DFT results

We ran MS2 on SmAlO3 in Pnma and found that its volume is 10.3 Å³/atom. Experiment gives it a volume of 10.46 Å³/atom (diffraction).